Relaxed structures from a DFT study of interstitial Cr in SrBi2Ta2O9 (Cmc21)

They can include metastable forms and reference structures, such as a clean host or a free molecule. Learned potentials proposed many of the starting structures, and made any amorphous part.

A periodic cell (Bi16CrO72Sr8Ta16, charge +4, atomic moments summing to 1.8 μB), relaxed in r2SCAN with forces of up to 0.19 eV/Å left:
113
Lattice="0 0 -11.1166 0 11.1055 -5.5583 12.5713 -2.7764 0" pbc="T T T"
O 10.399 8.486 -15.566
O 1.718 8.396 -15.403
O 6.366 8.363 -15.086
O 8.603 4.503 -14.122
O 0.009 6.753 -14.082
O 3.974 7.329 -14.136
Ta 10.468 4.193 -14.017
Ta 2.122 6.979 -13.999
Sr 0.021 9.731 -13.988
Bi 5.093 9.505 -13.555
Bi 7.495 6.65 -13.521
O 10.469 2.679 -12.78
O 10.407 8.226 -12.785
O 2.1 5.516 -12.712
O 1.768 2.77 -12.616
O 10.821 5.472 -12.588
O 1.746 8.315 -12.608
O 6.145 5.264 -12.458
O 5.904 2.683 -12.437
O 6.31 8.173 -12.317
O 8.589 1.064 -11.331
Ta 10.423 1.367 -11.251
O 0.018 4.447 -11.254
O 8.65 6.446 -11.282
O 12.52 7.175 -11.294
Sr 0.028 1.394 -11.191
O 3.945 3.969 -11.203
Ta 1.973 4.211 -11.212
Sr 0.011 6.992 -11.224
Ta 10.546 7.009 -11.234
O 3.992 9.43 -11.245
Ta 2.14 9.723 -11.219
Cr 5.672 4.161 -11.084
Bi 4.972 1.21 -10.8
Bi 7.599 -1.276 -10.715
Bi 8.479 4.36 -10.675
Bi 4.977 7.246 -10.732
O 10.348 3.009 -10.082
O 10.401 8.483 -9.99
O 2.109 0.079 -9.941
O 6.174 2.89 -9.885
O 2.084 5.665 -9.923
O 10.855 0.142 -9.811
O 1.74 2.835 -9.84
O 6.136 5.459 -9.83
O 10.826 5.633 -9.829
O 1.706 8.392 -9.838
O 6.271 0.013 -9.54
O 6.319 8.415 -9.523
O 8.669 4.575 -8.583
O 12.545 -1.61 -8.538
O 8.627 -0.961 -8.542
O 3.981 1.696 -8.502
O 12.552 3.923 -8.537
O 3.982 7.362 -8.503
Ta 10.5 -1.347 -8.439
Ta 2.133 1.406 -8.441
Sr 0.04 4.155 -8.393
Ta 10.624 4.189 -8.355
Ta 2.148 6.986 -8.438
Sr 0.026 9.775 -8.419
Bi 5.038 9.529 -7.963
Bi 7.668 1.135 -7.923
Bi 4.976 3.93 -7.873
Bi 7.553 6.778 -7.88
O 10.454 2.644 -7.249
O 2.118 5.515 -7.163
O 10.43 8.236 -7.235
O 2.059 -0.054 -7.144
O 1.725 2.747 -7.068
O 1.683 8.308 -7.062
O 10.882 -0.07 -7.034
O 10.895 5.489 -7.014
O 6.349 -0.147 -6.756
O 6.329 2.64 -6.832
O 6.258 5.437 -6.803
O 6.337 8.266 -6.736
O 8.614 6.578 -5.872
O 8.636 1.003 -5.823
O 3.967 3.795 -5.773
O 0.002 4.426 -5.759
Ta 10.503 1.383 -5.651
Ta 2.097 4.173 -5.667
O 12.539 7.212 -5.73
O 3.972 9.396 -5.747
Ta 2.112 9.718 -5.668
Sr 0.037 1.41 -5.645
Sr 0.042 6.959 -5.585
Ta 10.487 6.986 -5.649
Bi 5.066 1.387 -5.327
Bi 7.578 4.302 -5.245
Bi 5.024 7.12 -5.184
Bi 7.604 -1.244 -5.14
O 10.475 2.899 -4.45
O 2.014 0.071 -4.376
O 2.123 5.63 -4.375
O 10.874 0.089 -4.264
O 1.683 2.857 -4.284
O 10.822 5.661 -4.261
O 6.283 2.82 -4.122
O 6.256 5.58 -4.05
O 6.295 0.079 -3.994
O 3.926 1.732 -3.158
O 12.55 -1.578 -2.937
Ta 10.474 -1.345 -2.873
O 8.624 -0.874 -2.938
Ta 2.081 1.418 -2.899
Bi 4.868 3.876 -2.873
Sr 0.008 4.214 -2.883
Bi 7.497 1.224 -2.402
O 2.109 -0.038 -1.601
O 10.886 -0.037 -1.46
O 6.255 -0.07 -1.164

A periodic cell (Bi16CrO72Sr8Ta16, charge +2, atomic moments summing to 3.5 μB), relaxed in r2SCAN with forces of up to 0.12 eV/Å left:
113
Lattice="0 0 -11.1166 0 11.1055 -5.5583 12.5713 -2.7764 0" pbc="T T T"
O 10.383 8.42 -15.507
O 1.713 8.389 -15.39
O 6.325 8.389 -15.117
O 0.015 6.736 -14.083
O 3.962 7.337 -14.138
Ta 10.466 4.196 -14.012
Ta 2.112 6.97 -13.992
Sr 0.003 9.723 -14.011
O 8.614 4.515 -13.89
Bi 7.467 6.685 -13.523
Bi 5.063 9.539 -13.54
O 10.526 2.716 -12.708
O 2.113 5.5 -12.712
O 10.407 8.261 -12.735
O 1.816 2.745 -12.593
O 10.903 5.514 -12.608
O 1.728 8.296 -12.596
O 6.02 5.496 -12.453
O 6.049 2.741 -12.375
O 6.314 8.249 -12.306
O 8.641 1.072 -11.337
O 0.042 4.386 -11.27
O 8.663 6.447 -11.316
O 12.538 7.218 -11.286
O 3.974 9.444 -11.277
Ta 10.51 1.348 -11.234
Sr 0.037 1.385 -11.202
Ta 2.122 4.178 -11.199
Sr 0.032 6.922 -11.222
Ta 10.575 6.996 -11.234
Ta 2.124 9.721 -11.214
O 3.995 3.978 -11.142
Cr 5.979 4.188 -10.994
Bi 8.635 4.302 -10.929
Bi 4.941 7.191 -10.773
Bi 7.565 -1.261 -10.747
Bi 4.937 1.324 -10.699
O 2.103 0.079 -9.949
O 10.497 2.848 -9.948
O 10.894 5.602 -9.857
O 2.071 5.666 -9.924
O 10.424 8.43 -9.943
O 10.887 0.049 -9.836
O 1.743 2.826 -9.817
O 1.681 8.397 -9.832
O 6.119 2.81 -9.629
O 6.021 5.595 -9.61
O 6.292 8.408 -9.552
O 6.256 0.022 -9.537
O 8.693 4.549 -8.742
O 8.617 -0.945 -8.557
O 12.542 -1.632 -8.52
O 3.952 1.625 -8.472
O 12.557 3.926 -8.491
O 3.94 7.405 -8.505
Ta 10.471 -1.353 -8.443
Ta 2.088 1.393 -8.429
Sr 0.027 4.165 -8.421
Ta 10.588 4.185 -8.375
Ta 2.12 6.979 -8.431
Sr 0.01 9.771 -8.401
Bi 7.427 6.713 -8.097
Bi 7.592 1.192 -7.958
Bi 4.949 3.914 -7.965
Bi 5.021 9.54 -7.968
O 2.038 -0.082 -7.157
O 10.429 2.715 -7.16
O 2.133 5.495 -7.163
O 10.458 8.265 -7.18
O 10.873 -0.042 -7.053
O 1.711 2.735 -7.052
O 10.873 5.517 -7.042
O 1.661 8.291 -7.047
O 6.311 -0.104 -6.772
O 6.32 2.689 -6.779
O 6.247 5.397 -6.834
O 6.307 8.232 -6.795
O 8.591 6.558 -5.854
O 8.625 1.01 -5.819
O 3.947 9.346 -5.758
O 12.56 1.65 -5.746
O 3.945 3.763 -5.705
Ta 2.102 4.169 -5.655
Ta 10.413 6.965 -5.663
O 12.549 7.189 -5.7
Ta 2.082 9.71 -5.664
Sr 0.02 1.423 -5.634
Ta 10.479 1.377 -5.646
Sr 0.009 6.954 -5.595
Bi 7.498 4.305 -5.324
Bi 7.542 -1.214 -5.181
Bi 5.022 1.47 -5.24
Bi 5.006 7.152 -5.211
O 2.053 0.084 -4.388
O 10.441 2.853 -4.375
O 2.114 5.632 -4.376
O 10.869 0.058 -4.272
O 1.673 2.85 -4.266
O 10.797 5.61 -4.277
O 6.28 2.854 -4.062
O 6.24 5.573 -4.058
O 6.277 0.089 -3.984
O 3.944 1.735 -3.114
Ta 10.456 -1.351 -2.872
O 8.62 -0.917 -2.926
O 0.002 1.185 -2.93
Ta 2.093 1.414 -2.891
Sr 0.024 4.2 -2.852
Bi 4.92 3.98 -2.745
Bi 7.493 1.24 -2.364
O 2.108 -0.067 -1.613
O 10.904 -0.043 -1.486
O 6.248 -0.062 -1.152

A periodic cell (Bi16CrO72Sr8Ta16, atomic moments summing to 1.8 μB), relaxed in r2SCAN with forces of up to 0.14 eV/Å left:
113
Lattice="0 0 -11.1166 0 11.1055 -5.5583 12.5713 -2.7764 0" pbc="T T T"
O 1.695 8.364 -15.415
O 10.516 8.365 -15.417
O 6.323 8.408 -15.103
O 8.626 4.55 -14.066
O 0.031 6.697 -14.077
O 3.947 7.342 -14.115
Ta 10.464 4.172 -14.027
Ta 2.095 6.952 -14.014
Sr 0.003 9.744 -14.026
Bi 5.008 4.012 -13.563
Bi 7.536 6.759 -13.593
Bi 5.052 9.554 -13.566
O 10.494 2.766 -12.67
O 2.142 5.49 -12.721
O 10.924 5.532 -12.653
O 10.507 8.333 -12.679
O 1.669 2.723 -12.639
O 1.694 8.297 -12.63
O 6.236 5.483 -12.379
O 6.308 8.236 -12.35
O 6.275 2.714 -12.344
O 8.628 1.041 -11.355
O 8.621 6.522 -11.427
O 3.979 9.386 -11.365
Ta 10.475 1.368 -11.266
O 3.934 3.752 -11.344
O 0.028 4.424 -11.295
Ta 10.455 6.929 -11.334
Ta 2.138 9.699 -11.262
Sr 12.561 -1.428 -11.223
Ta 2.09 4.147 -11.239
Sr 0.001 6.945 -11.2
O 12.554 7.146 -11.199
Bi 5.047 7.096 -10.852
Bi 7.515 -1.232 -10.805
Bi 5.013 1.563 -10.78
Bi 7.514 4.271 -10.827
O 10.885 0.037 -9.867
O 2.078 0.051 -9.925
O 1.694 2.8 -9.86
O 10.525 2.801 -9.906
O 2.117 5.583 -9.921
O 1.819 8.312 -9.88
O 10.289 8.37 -9.916
O 10.75 5.63 -9.807
O 6.22 5.566 -9.694
O 6.258 0.071 -9.575
O 6.299 2.814 -9.565
O 6.296 8.415 -9.578
O 8.568 4.384 -8.588
Ta 10.47 -1.327 -8.465
O 8.624 -1.01 -8.535
O 0.01 1.163 -8.507
Ta 2.077 1.418 -8.451
O 3.936 1.753 -8.536
O 12.566 4.004 -8.481
Ta 10.418 4.101 -8.47
Sr 0.008 4.206 -8.456
Cr 10.088 7.002 -8.478
O 4.016 7.272 -8.496
Sr 0.329 9.684 -8.465
Ta 2.182 6.924 -8.449
Bi 7.314 6.8 -8.09
Bi 7.524 1.213 -8.032
Bi 4.995 3.933 -7.952
Bi 5.02 9.587 -7.96
O 2.074 -0.064 -7.153
O 2.131 5.448 -7.176
O 10.901 0.006 -7.08
O 1.672 2.729 -7.066
O 10.485 2.765 -7.09
O 10.706 5.618 -7.14
O 1.798 8.255 -7.056
O 10.289 8.365 -7.047
O 6.287 -0.099 -6.797
O 6.288 2.632 -6.791
O 6.174 5.366 -6.667
O 6.305 8.377 -6.697
O 8.63 0.997 -5.751
O 3.917 3.701 -5.784
O 12.56 7.146 -5.799
Sr 12.567 -1.425 -5.681
Ta 10.472 1.368 -5.668
Ta 2.08 4.147 -5.67
Sr 12.558 4.187 -5.7
O 0.022 4.436 -5.724
O 3.962 9.397 -5.741
Ta 2.109 9.709 -5.652
O 8.568 6.565 -5.556
Ta 10.391 6.933 -5.601
Bi 7.55 -1.199 -5.218
Bi 5.018 1.539 -5.221
Bi 7.505 4.337 -5.228
Bi 5.031 7.117 -5.177
O 2.101 0.02 -4.356
O 2.154 5.606 -4.382
O 10.922 0.034 -4.308
O 1.661 2.788 -4.292
O 10.476 2.8 -4.326
O 10.896 5.562 -4.298
O 6.265 0.085 -4.005
O 6.265 2.859 -4.01
O 6.231 5.621 -3.977
O 8.628 -0.896 -3.003
O 3.937 1.753 -2.993
O 12.52 -1.706 -2.946
Ta 10.474 -1.312 -2.907
Ta 2.102 1.412 -2.898
Sr 0.004 4.207 -2.89
Bi 7.531 1.245 -2.461
O 2.118 -0.067 -1.603
O 10.919 0.008 -1.522
O 6.261 -0.035 -1.24

A periodic cell (Bi16CrO72Sr8Ta16, charge +6), relaxed in r2SCAN with forces of up to 0.20 eV/Å left:
113
Lattice="0 0 -11.1166 0 11.1055 -5.5583 12.5713 -2.7764 0" pbc="T T T"
O 10.428 8.467 -15.523
O 1.715 8.399 -15.39
O 6.362 8.34 -15.073
O 8.596 4.514 -14.187
O 3.972 7.328 -14.138
Ta 10.46 4.197 -14.009
O 0.001 6.755 -14.038
Ta 2.117 6.99 -13.98
Sr 0.019 9.74 -13.985
Bi 5.072 9.496 -13.588
Bi 7.448 6.654 -13.548
O 10.477 8.28 -12.766
O 10.433 2.716 -12.714
O 2.145 5.526 -12.69
O 1.893 2.789 -12.582
O 10.766 5.51 -12.607
O 1.746 8.322 -12.591
O 6.048 5.209 -12.523
O 5.808 2.816 -12.391
O 6.273 8.169 -12.325
O 8.572 1.002 -11.319
O 0.025 4.444 -11.288
O 8.603 6.607 -11.338
Ta 10.523 7.073 -11.266
Sr 0.053 1.402 -11.193
Ta 10.383 1.38 -11.23
Ta 1.91 4.239 -11.201
Sr 12.544 4.245 -11.212
O 12.512 7.13 -11.242
O 3.98 9.355 -11.19
Ta 2.108 9.722 -11.196
Cr 5.658 4.097 -11.119
O 4.03 4.217 -10.992
Bi 4.895 7.331 -10.764
Bi 7.599 -1.287 -10.721
Bi 4.856 1.069 -10.74
Bi 8.632 4.511 -10.693
O 6.33 5.287 -10.09
O 6.095 2.837 -10.007
O 10.385 2.899 -9.971
O 2.122 0.086 -9.939
O 10.643 5.538 -9.926
O 2.025 5.678 -9.904
O 10.447 8.462 -9.938
O 10.898 0.117 -9.827
O 1.773 2.858 -9.834
O 1.698 8.398 -9.816
O 6.236 -0.026 -9.529
O 6.308 8.375 -9.533
O 3.992 1.656 -8.557
Ta 10.513 -1.301 -8.462
O 8.639 -0.955 -8.535
O 0.02 1.189 -8.531
O 12.525 3.981 -8.518
O 8.634 4.547 -8.55
O 3.975 7.344 -8.524
Ta 2.116 1.408 -8.424
Sr 0.041 4.183 -8.381
Ta 2.135 6.994 -8.421
Sr 0.007 9.773 -8.411
Ta 10.586 4.16 -8.312
Bi 5.051 9.523 -7.971
Bi 7.655 1.123 -7.892
Bi 7.631 6.794 -7.789
Bi 4.91 3.923 -7.746
O 10.455 2.667 -7.168
O 10.411 8.254 -7.197
O 2.064 -0.054 -7.118
O 1.774 2.756 -7.054
O 2.103 5.525 -7.145
O 10.898 -0.042 -7.038
O 10.873 5.524 -7.03
O 1.701 8.317 -7.043
O 6.295 2.611 -6.819
O 6.254 5.452 -6.83
O 6.349 -0.188 -6.744
O 6.352 8.28 -6.718
O 8.627 0.988 -5.811
O 8.61 6.584 -5.814
O 3.976 3.843 -5.735
O 0.017 4.412 -5.741
O 12.545 7.219 -5.722
O 3.997 9.449 -5.697
Ta 2.113 9.717 -5.655
Sr 0.05 1.412 -5.633
Ta 10.488 1.357 -5.622
Ta 2.052 4.189 -5.64
Sr 0.033 6.962 -5.577
Ta 10.511 6.986 -5.625
Bi 5.078 1.327 -5.288
Bi 7.598 -1.318 -5.172
Bi 7.597 4.273 -5.229
Bi 5.005 7.136 -5.204
O 2.015 0.075 -4.363
O 10.49 2.852 -4.394
O 10.891 0.058 -4.261
O 1.706 2.859 -4.259
O 2.109 5.632 -4.349
O 10.844 5.637 -4.271
O 6.287 2.797 -4.112
O 6.216 5.554 -4.085
O 6.311 0.018 -3.988
O 3.964 1.709 -3.157
Bi 4.837 3.937 -3.005
O 8.634 -0.85 -2.913
O 0.004 1.22 -2.872
Ta 2.117 1.415 -2.88
Sr 0.005 4.218 -2.877
Ta 10.499 -1.336 -2.834
Bi 7.551 1.121 -2.423
O 2.131 -0.038 -1.587
O 10.893 -0.013 -1.456
O 6.244 -0.065 -1.164

A periodic cell (Bi16CrO72Sr8Ta16, charge +1, atomic moments summing to 2.6 μB), relaxed in r2SCAN with forces of up to 0.24 eV/Å left:
113
Lattice="0 0 -11.1166 0 11.1055 -5.5583 12.5713 -2.7764 0" pbc="T T T"
O 10.39 8.377 -15.48
O 1.716 8.392 -15.39
O 6.316 8.412 -15.124
O 0.026 6.727 -14.094
O 3.959 7.349 -14.14
Ta 10.481 4.194 -13.99
Ta 2.111 6.97 -13.996
Sr 0 9.73 -14.022
O 8.621 4.496 -13.841
Bi 7.442 6.707 -13.494
Bi 5.048 9.565 -13.545
O 10.598 2.687 -12.716
O 2.126 5.492 -12.723
O 10.44 8.288 -12.706
O 1.796 2.733 -12.601
O 10.957 5.548 -12.639
O 1.718 8.287 -12.598
O 6.061 2.728 -12.369
O 5.965 5.535 -12.44
O 6.293 8.271 -12.314
O 8.664 6.495 -11.357
O 8.654 1.107 -11.33
O 0.057 4.369 -11.29
O 12.557 7.234 -11.288
O 3.962 9.443 -11.298
Sr 0.03 1.373 -11.21
Ta 10.531 1.355 -11.222
O 3.981 3.897 -11.205
Ta 2.12 4.171 -11.205
Sr 0.025 6.914 -11.215
Ta 10.564 6.972 -11.227
Ta 2.102 9.725 -11.22
Cr 6.034 4.225 -10.961
Bi 8.585 4.287 -11.032
Bi 4.911 7.21 -10.777
Bi 7.559 -1.237 -10.748
Bi 4.934 1.365 -10.716
O 2.104 0.088 -9.958
O 10.902 -0.01 -9.871
O 2.102 5.658 -9.932
O 10.428 8.414 -9.933
O 10.631 2.728 -9.838
O 1.741 2.827 -9.817
O 10.957 5.621 -9.834
O 1.687 8.392 -9.839
O 6.098 2.832 -9.61
O 5.956 5.609 -9.571
O 6.285 8.414 -9.568
O 6.259 0.051 -9.546
O 8.7 4.534 -8.733
O 8.618 -0.946 -8.564
O 12.552 -1.633 -8.514
O 3.947 1.639 -8.473
O 0.021 6.715 -8.46
O 3.93 7.428 -8.508
Ta 10.467 -1.36 -8.446
Ta 2.079 1.395 -8.429
Sr 0.007 4.176 -8.432
Ta 10.558 4.189 -8.411
Ta 2.104 6.974 -8.427
Sr 0.011 9.758 -8.394
Bi 7.415 6.68 -8.132
Bi 7.574 1.211 -7.965
Bi 4.937 3.919 -7.957
Bi 5.021 9.533 -7.969
O 2.056 -0.092 -7.176
O 2.161 5.48 -7.169
O 10.456 8.269 -7.163
O 10.87 -0.017 -7.076
O 10.436 2.763 -7.11
O 10.874 5.519 -7.052
O 1.707 2.732 -7.049
O 1.682 8.289 -7.037
O 6.303 -0.093 -6.782
O 6.31 2.689 -6.774
O 6.239 5.395 -6.827
O 6.308 8.221 -6.809
O 8.621 1.018 -5.82
O 8.584 6.542 -5.845
O 3.954 9.352 -5.758
Ta 10.471 1.39 -5.651
O 12.561 1.653 -5.741
O 3.939 3.748 -5.681
Ta 2.099 4.167 -5.655
Ta 10.403 6.944 -5.67
O 12.553 7.178 -5.696
Ta 2.088 9.71 -5.663
Sr 12.568 -1.355 -5.642
Sr 12.565 4.181 -5.613
Bi 7.474 4.316 -5.303
Bi 7.54 -1.208 -5.189
Bi 5.013 1.489 -5.229
Bi 5.014 7.154 -5.213
O 2.071 0.087 -4.396
O 2.122 5.633 -4.381
O 10.865 0.051 -4.281
O 1.667 2.845 -4.268
O 10.432 2.836 -4.344
O 10.789 5.579 -4.287
O 6.279 0.097 -3.99
O 6.272 2.857 -4.046
O 6.233 5.586 -4.046
O 3.939 1.739 -3.092
Ta 10.451 -1.356 -2.873
O 8.616 -0.928 -2.938
O 0.002 1.17 -2.94
Ta 2.084 1.408 -2.896
Sr 0.015 4.193 -2.856
Bi 4.915 3.973 -2.69
Bi 7.481 1.253 -2.368
O 2.103 -0.073 -1.618
O 10.903 -0.056 -1.489
O 6.255 -0.064 -1.161

A periodic cell (Bi16CrO72Sr8Ta16, charge +3, atomic moments summing to 2.7 μB), relaxed in r2SCAN with forces of up to 0.20 eV/Å left:
113
Lattice="0 0 -11.1166 0 11.1055 -5.5583 12.5713 -2.7764 0" pbc="T T T"
O 10.376 8.461 -15.547
O 1.709 8.389 -15.405
O 6.344 8.385 -15.104
O 3.961 7.346 -14.155
O 0.014 6.742 -14.1
Ta 10.45 4.193 -14.016
O 8.596 4.508 -13.977
Ta 2.111 6.971 -14.002
Sr 0.009 9.715 -14.002
Bi 5.084 9.554 -13.566
Bi 7.469 6.64 -13.525
O 10.497 2.689 -12.761
O 10.397 8.231 -12.766
O 2.094 5.501 -12.724
O 1.745 2.745 -12.615
O 10.881 5.476 -12.597
O 1.737 8.3 -12.607
O 5.951 5.503 -12.498
O 6.053 2.785 -12.387
O 6.338 8.261 -12.307
O 8.619 1.081 -11.332
Ta 10.476 1.347 -11.258
O 3.95 3.88 -11.275
O 8.674 6.373 -11.317
O 12.527 7.188 -11.284
O 3.985 9.434 -11.273
Sr 0.027 1.381 -11.199
Ta 2.057 4.179 -11.218
O 0.03 4.422 -11.248
Sr 0.034 6.949 -11.23
Ta 10.556 6.982 -11.241
Ta 2.132 9.717 -11.222
Cr 5.766 4.236 -11.026
Bi 4.971 1.32 -10.75
Bi 4.998 7.261 -10.802
Bi 7.581 -1.254 -10.736
Bi 8.525 4.276 -10.732
O 10.386 2.981 -10.069
O 10.383 8.449 -9.98
O 2.106 0.071 -9.949
O 2.126 5.647 -9.934
O 10.863 0.112 -9.817
O 1.739 2.819 -9.831
O 6.217 5.543 -9.798
O 10.863 5.62 -9.836
O 1.711 8.381 -9.841
O 6.112 2.868 -9.697
O 6.26 0.027 -9.538
O 6.319 8.434 -9.539
O 8.693 4.551 -8.633
O 12.533 -1.63 -8.538
O 8.621 -0.935 -8.545
O 3.961 1.659 -8.461
O 12.566 3.903 -8.544
O 3.987 7.37 -8.487
Ta 10.481 -1.355 -8.438
Ta 2.103 1.392 -8.441
Sr 0.044 4.148 -8.409
Ta 10.636 4.187 -8.363
Ta 2.167 6.974 -8.442
Sr 0.03 9.766 -8.416
Bi 7.514 6.761 -7.96
Bi 5.045 9.546 -7.973
Bi 7.632 1.172 -7.94
Bi 4.948 3.885 -7.917
O 2.036 -0.077 -7.156
O 10.467 2.66 -7.23
O 2.13 5.49 -7.174
O 10.45 8.245 -7.217
O 1.706 2.731 -7.064
O 1.677 8.286 -7.063
O 10.882 -0.066 -7.04
O 10.901 5.495 -7.026
O 6.328 -0.106 -6.765
O 6.32 2.672 -6.779
O 6.259 5.409 -6.846
O 6.336 8.266 -6.762
O 8.608 6.571 -5.907
O 8.634 1.025 -5.836
O 3.953 3.755 -5.756
O 3.959 9.359 -5.752
Ta 10.497 1.38 -5.654
Ta 2.099 4.165 -5.666
O 0.001 4.424 -5.749
Ta 10.455 6.978 -5.658
O 12.534 7.193 -5.712
Ta 2.101 9.708 -5.672
Sr 0.028 1.407 -5.64
Sr 0.03 6.954 -5.587
Bi 5.029 1.431 -5.251
Bi 7.514 4.28 -5.314
Bi 7.579 -1.217 -5.17
Bi 5.002 7.152 -5.195
O 2.04 0.071 -4.386
O 10.453 2.883 -4.428
O 2.132 5.626 -4.387
O 10.867 0.074 -4.274
O 1.686 2.845 -4.279
O 10.788 5.64 -4.268
O 6.282 2.833 -4.08
O 6.243 5.565 -4.079
O 6.292 0.087 -3.985
O 3.938 1.715 -3.101
O 12.549 -1.599 -2.959
Ta 10.465 -1.36 -2.888
O 8.628 -0.887 -2.923
Ta 2.087 1.413 -2.896
Sr 0.015 4.205 -2.874
Bi 4.897 3.965 -2.791
Bi 7.512 1.249 -2.386
O 2.09 -0.063 -1.611
O 10.899 -0.045 -1.477
O 6.254 -0.038 -1.161

A periodic cell (Bi16CrO72Sr8Ta16, charge +5, atomic moments summing to 0.9 μB), relaxed in r2SCAN with forces of up to 0.16 eV/Å left:
113
Lattice="0 0 -11.1166 0 11.1055 -5.5583 12.5713 -2.7764 0" pbc="T T T"
O 10.427 8.451 -15.517
O 1.711 8.394 -15.392
O 6.352 8.342 -15.078
O 8.598 4.519 -14.182
O 3.97 7.324 -14.134
Ta 10.455 4.197 -14
O 0.003 6.748 -14.04
Ta 2.115 6.983 -13.986
Sr 0.019 9.734 -13.982
Bi 7.464 6.651 -13.554
Bi 5.074 9.49 -13.565
O 10.468 8.279 -12.752
O 10.432 2.719 -12.709
O 2.132 5.516 -12.697
O 1.88 2.785 -12.584
O 10.785 5.52 -12.617
O 1.746 8.318 -12.594
O 6.068 5.228 -12.541
O 5.804 2.782 -12.391
O 6.296 8.17 -12.319
O 8.564 1.001 -11.318
O 0.004 4.449 -11.289
O 8.606 6.598 -11.332
Sr 0.039 1.396 -11.197
Ta 10.373 1.392 -11.219
Cr 5.597 4.098 -11.151
Ta 1.887 4.236 -11.204
Sr 12.539 4.251 -11.213
Ta 10.532 7.052 -11.25
O 12.514 7.132 -11.244
O 3.994 9.372 -11.21
Ta 2.139 9.715 -11.201
O 3.98 4.205 -10.966
Bi 7.6 -1.292 -10.715
Bi 4.916 1.135 -10.736
Bi 4.976 7.258 -10.747
Bi 8.46 4.547 -10.625
O 6.337 5.353 -10.04
O 2.125 0.079 -9.934
O 6.107 2.865 -9.945
O 10.376 2.885 -9.949
O 10.665 5.553 -9.904
O 2.008 5.677 -9.909
O 10.445 8.457 -9.932
O 10.89 0.105 -9.833
O 1.746 2.852 -9.835
O 1.708 8.398 -9.818
O 6.255 -0.021 -9.523
O 6.325 8.386 -9.519
Ta 10.514 -1.316 -8.457
O 8.637 -0.968 -8.535
O 0.008 1.176 -8.532
O 3.981 1.686 -8.525
O 12.53 3.978 -8.524
O 8.639 4.576 -8.5
O 3.983 7.326 -8.513
Ta 2.114 1.406 -8.427
Sr 0.028 4.183 -8.378
Ta 2.14 6.991 -8.426
Sr 0.013 9.775 -8.418
Ta 10.593 4.168 -8.333
Bi 5.041 9.521 -7.972
Bi 7.668 1.121 -7.903
Bi 4.961 3.915 -7.835
Bi 7.624 6.8 -7.798
O 10.463 2.682 -7.162
O 2.092 5.52 -7.15
O 10.417 8.26 -7.19
O 2.061 -0.054 -7.122
O 1.741 2.751 -7.057
O 10.895 -0.041 -7.044
O 10.89 5.526 -7.032
O 1.694 8.312 -7.049
O 6.318 2.622 -6.83
O 6.263 5.453 -6.831
O 6.354 -0.177 -6.748
O 6.344 8.278 -6.717
O 8.633 0.989 -5.811
O 3.974 3.816 -5.775
O 8.614 6.582 -5.819
Ta 2.081 4.178 -5.654
O 0.012 4.41 -5.735
O 12.549 7.219 -5.721
O 3.984 9.402 -5.721
Ta 2.115 9.717 -5.658
Sr 0.046 1.405 -5.633
Ta 10.498 1.365 -5.626
Sr 0.034 6.953 -5.582
Ta 10.514 6.975 -5.631
Bi 5.077 1.355 -5.297
Bi 7.594 4.281 -5.258
Bi 7.603 -1.298 -5.17
Bi 5.001 7.132 -5.212
O 2.013 0.072 -4.365
O 10.489 2.847 -4.383
O 2.118 5.628 -4.359
O 10.888 0.054 -4.265
O 1.709 2.855 -4.264
O 10.847 5.627 -4.276
O 6.297 2.805 -4.121
O 6.228 5.558 -4.094
O 6.309 0.031 -3.992
O 3.963 1.699 -3.164
Bi 4.869 3.955 -2.993
O 8.632 -0.848 -2.914
O 0.002 1.22 -2.874
Ta 2.123 1.414 -2.888
Sr 0.001 4.213 -2.889
Ta 10.499 -1.332 -2.834
Bi 7.542 1.127 -2.418
O 2.13 -0.041 -1.59
O 10.887 -0.008 -1.458
O 6.242 -0.072 -1.164
